First-principles data

Within r2SCAN meta-GGA, orthorhombic CsO (Immm) is found to have an atomic volume of 26.3 Å³ per atom. In the lab, CsO (Immm) shows a volume of 26.11 Å³/atom (diffraction). Within GGA-PBEsol, orthorhombic PtNi2Al3 (Cmmm) is found to have an a-axis lattice constant of 4.120 Å, a lattice parameter b of 12.30 Å, a length of lattice vector c of 2.994 Å, a ρ of 8.608 g/cm³, a nearest-neighbor distance averaged over all atoms of 2.500 Å and a separation of the closest pair of atoms of 2.486 Å. Si substituting for Al (site 2 of 4) in InAl2N3 (P3m1) (1 in 12) was studied in PET-OMat-S+D3(BJ) (machine-learned potential), where its substitution energy E_sub equals 0.98 eV. The (110) surface of rock-salt ScBi (Fm-3m) (14.7 Å film) was studied in GGA-PBEsol, where its nearest-neighbor distance averaged over all atoms equals 2.933 Å, its slab thickness between the outermost nuclei equals 13.11 Å and its separation of the closest pair of atoms equals 2.851 Å. Within GGA-PBEsol, a chlorine-for-carbon substitution (site 2 of 3) in rhombohedral Ta4NbC5 (R-3m) (1 in 20) is found to have an a-axis lattice constant of 3.165 Å, a length of lattice vector c of 38.91 Å, a mean dopant-site bond length (CN = 6) of 2.498 Å and a volumetric strain based on volume per atom of 2.502 %. tetragonal YOH (P4/nmm) was studied in DFT-LDA (remark: doubtful: it includes the strain energy of another functional's geometry), where its E_f equals -2.58 eV/atom. Within GGA-PBEsol, rhombohedral InScZnO4(11-20) surface (R3m) (6.8 Å film) is found to have an electron affinity of 3.60 eV. Within PBE+D3(BJ), monoclinic W2S3Se (Pm) is found to have an average layer spacing d_avg of 6.172 Å. Within DFT-LDA, orthorhombic Ni3RuGeSi (Pmn2_1) (remark: doubtful: it includes the strain energy of another functional's geometry) is found to have an E_mix (ref. Ni4GeSi and Ru4GeSi, both Pmn21) of -16.90 meV atom⁻¹. monoclinic Ga2Al2Se5S (Cm) was studied in rev-vdW-DF2, where its computed energy band gap equals 0.73 eV. Within GGA-PBE, monoclinic NiCu4(001) surface (C2/m) (10.9 Å film) is found to have a mean density of states in a window of roughly ±0.2 eV centred on EF of 0.498 states/eV per atom. The (110) surface of zircon-type LuPO4 (I41/amd) (9.6 Å film) was studied in GGA-PBE (remark: doubtful: it includes the strain energy of another functional's geometry), where its surface energy equals 0.86 J m⁻². Within GGA-PBEsol, an ultrathin sheet of Bi2Sb4Te5Se4 (remark: doubtful) is found to have an electron affinity of 4.73 eV. 4H-SiC(10-10) surface (8.0 Å film, hydrogen-capped) was studied in DFT-LDA, where its valence band maximum below the vacuum level equals 5.20 eV. A lithium-for-zinc substitution in C15 MgZn2 (1 in 16) was studied in GGA-PBE (remark: doubtful: the k-mesh, or the interpolation on it, may be too coarse), where its mean density of states in a window of roughly ±0.4 eV centred on EF equals 0.288 states/eV per atom. orthorhombic GeSiC(010) surface (Imm2) (5.1 Å film) was studied in GGA-PBEsol, where its surface energy equals 1.66 J m⁻². Within GGA-PBE, hcp Sc(10-10) surface (P6_3/mmc) (17.2 Å film) is found to have a surface energy of 1.20 J m⁻². Within GGA-PBE, a neutral aluminum vacancy defect (site 1 of 2) in defect chalcopyrite ZnAl2Se4 (35-atom cell) is found to have a computed widest band gap in the vicinity of the Fermi level of 1.786 eV and a computed E_LUMO − E_HOMO of 0.108 eV. Experiment gives undoped ZnAl2Se4 (I-4) a band gap of 3.5 eV (single crystal, 298 K). A neutral boron vacancy defect in tetragonal Ni2B (I4/mcm) (24-atom cell, B-rich) was studied in SevenNet-l3i5 (machine-learned potential), where its formation energy E_f equals 1.06 eV. TiMoAl10 (P312) was studied in SCAN (remark: doubtful), where its mean density of states in a window of roughly ±0.4 eV centred on EF equals 0.457 states/eV per atom. triclinic Hf2ZrSnO8 (P1) was studied in GGA-PBEsol, where its average distance between Sn and its 7 nearest neighbours equals 2.183 Å. tetragonal B2AlN3 (I-4m2) was studied in PET-OMat-S (machine-learned potential), where its atomic volume equals 7.4 Å³ per atom. MoCo2B4 (Immm) was studied in GGA-PBEsol, where its E_f equals -0.48 eV/atom. orthorhombic TiNiGeV(100) surface (Pmn2_1) (8.4 Å film) was studied in PET-OMat-S (machine-learned potential), where its surface energy equals 1.69 J m⁻².